{"compound": "Pb3SnSeTe3(110) surface", "space_group": "P4/mmm", "system": "6.4 Å film", "method": "DFT (PBE)", "surface formation energy [J/m2]": 0.08}
{"compound": "ordered Ge1.5Si1.5N4", "space_group": "P-6", "system": "neutral V_Ge center, 28-atom cell", "method": "DFT (PBEsol)", "cell spin magnetic moment [Bohr magnetons]": 3.946, "maximum local spin moment [Bohr magnetons]": 0.573}
{"compound": "GaSn", "space_group": "I-4m2", "method": "DFT (PBEsol)", "calculated E_gap [eV]": 0.00}
{"compound": "CaCu5-type LaCu5", "system": "neutral V_Cu center (6-fold site), 36-atom cell, La-rich", "method": "r2SCAN meta-GGA", "defect formation enthalpy ΔH_f [eV]": 0.69}
{"compound": "cubic strontium titanium oxide", "system": "neutral V_Sr center, 35-atom cell", "method": "DFT (PBEsol)", "mean radial displacement of the defect's first coordination shell (positive outward) [Å]": 0.078, "maximum change in position of a host atom [Å]": 0.092}
{"compound": "ordered Mg0.5Zn0.5O", "system": "(010) slab, about 11 Å thick ({10-10} on the underlying hexagonal axes)", "method": "MS2", "ionization energy [eV]": 5.16}
{"compound": "SnCSi6", "space_group": "P-42m", "system": "neutral V_C center, 32-atom cell", "method": "r2SCAN meta-GGA", "calculated HOMO-LUMO energy gap ΔE_HL [eV]": 0.000}
{"compound": "Al4HfZrC5", "space_group": "R3m", "system": "neutral Hf_Al center (site 2 of 4), 33-atom cell, from the pure elements", "method": "DFT (PBEsol)", "defect formation enthalpy ΔH_f [eV]": -0.53}
{"compound": "elemental silicon-II(001) surface", "system": "6.6 Å film", "method": "DFT-LDA", "remark": "doubtful", "DOS within ~0.2 eV of E_F [states/eV per atom]": 0.410}
{"compound": "ordered Si0.5Ge0.5(100) surface", "space_group": "Pmma", "system": "4.0 Å film, hydrogen-capped", "experimental value": "Si0.5Ge0.5 (alloy, amorphous): optical gap 1.43 eV (film, hydrogenated a-Si,Ge:H, about 50 at.% Ge, magnetron sputtered, Tauc plot)", "method": "HSE06@PBE", "calculated E_gap [eV]": 2.84}
{"compound": "ordered Hf0.5Ti0.5O2", "space_group": "P-421m", "system": "Nb_Ti center, 1 in 4", "method": "DFT-LDA", "lattice parameter along the a axis [Å]": 4.693, "length of lattice vector c [Å]": 6.151, "⟨d⟩ from the doped site to its 6 NNs [Å]": 1.988, "volume change per atom [%]": 1.809}
{"compound": "LiOH", "space_group": "P4/nmm", "experimental value": "volume 9.08 Å³/atom (diffraction)", "method": "r2SCAN+D3(BJ)", "atomic volume [Å^3/atom]": 8.3}
{"compound": "monoclinic copper germanium sulphide(010) surface", "system": "16.7 Å film", "method": "DFT (PBEsol)", "CBM depth below vacuum [eV]": 4.66}
{"compound": "cesium hexaiodostannate(IV)", "space_group": "Fm-3m", "system": "(111) facet, 20.0 Å film", "method": "DFT (PBEsol)", "CBM depth below vacuum [eV]": 5.46}
{"compound": "Ga2AlNAs2(100) surface", "space_group": "I-4m2", "system": "7.6 Å film", "method": "DFT (PBE)", "surface formation energy [J/m2]": 0.50}
{"compound": "Cd2Zn3S5", "space_group": "R3m", "system": "(11-20) surface, 7.9 Å film", "method": "DFT (PBE)", "surface formation energy [J/m2]": 0.30}
{"compound": "HfTaTe4", "space_group": "P2/m", "system": "2D form, 2 layers", "method": "r2SCAN+rVV10", "DOS within ~0.2 eV of E_F [states/eV per atom]": 0.492}
{"compound": "PbSn2O3", "space_group": "Pmmn", "system": "2D form, 1 layer", "method": "rev-vdW-DF2", "nearest-neighbor distance averaged over all atoms [Å]": 2.224, "out-of-plane distance between the outermost atoms [Å]": 2.532, "lattice parameter along the a axis [Å]": 4.069, "b lattice parameter [Å]": 10.97}
{"compound": "Y2ScAlO6(11-20) surface", "space_group": "P-6m2", "system": "5.3 Å film", "method": "MACE-MPA-0 (machine-learned potential)", "surface formation energy [J/m2]": 1.07}
{"compound": "LiPN2", "space_group": "I-42d", "method": "r2SCAN meta-GGA", "remark": "doubtful: it includes the strain energy of another functional's geometry", "formation energy [eV/atom]": -1.02}
{"compound": "ordered Al0.75In1.25O3", "space_group": "P1", "method": "SevenNet-0 (machine-learned potential)", "bulk modulus B_0 [GPa]": 158}
{"compound": "ordered In0.25Ga0.25Al0.5N(010) surface", "space_group": "Cm", "system": "6.5 Å film", "method": "PBE0@PBE", "CBM depth below vacuum [eV]": 3.43}
{"compound": "Hf3Co3Ge2Si", "space_group": "P-6", "method": "DFT (PBE)", "remark": "doubtful: it includes the strain energy of another functional's geometry", "formation energy [eV/atom]": -0.63}
{"compound": "rutile germanium oxide(110) surface", "system": "6.3 Å film", "experimental value": "bulk GeO2 (rutile, P42/mnm): band gap 4.68 eV", "method": "revPBE+D3", "calculated E_gap [eV]": 1.79}
{"compound": "PdBiSb(100) surface", "space_group": "P-1", "system": "8.0 Å film", "method": "DFT (PBE)", "DOS within ~0.2 eV of E_F [states/eV per atom]": 0.510}
{"compound": "La2ScAlO6", "space_group": "R-3", "method": "DFT (PBE)", "remark": "doubtful", "directionally averaged hole effective mass (harmonic mean) [m_0]": 1.023}
{"compound": "MoSSe", "space_group": "P63mc", "system": "2D form, 1 layer", "method": "r2SCAN meta-GGA", "directionally averaged hole effective mass (harmonic mean) [m_0]": 0.657}
{"compound": "AlGa3C2O2", "space_group": "Pm", "method": "PBE+D3(BJ)", "atomic volume [Å^3/atom]": 12.3}
{"compound": "ordered W0.5Mo0.5Se0.5Te1.5", "space_group": "Pm", "method": "rev-vdW-DF2", "remark": "doubtful", "directionally averaged hole effective mass (harmonic mean) [m_0]": 1.460}
{"compound": "ordered Hf0.25Ti0.75N", "space_group": "C2/m", "system": "O_N center (next to 2 Hf and 4 Ti), 25% O", "method": "r2SCAN meta-GGA", "DOS within ~0.4 eV of E_F [states/eV per atom]": 0.380}
{"compound": "BiSbSe2Te", "space_group": "R-3m", "method": "SevenNet-0+D3(BJ) (machine-learned potential)", "single-crystal elastic constant C44 [GPa]": 16.07, "Poisson's ratio (Hill)": 0.355}
{"compound": "ordered Sn0.5Ge0.5Se", "space_group": "Pmc21", "system": "2D form, 1 layer", "method": "SCAN", "remark": "doubtful", "CBM depth below vacuum [eV]": 3.68}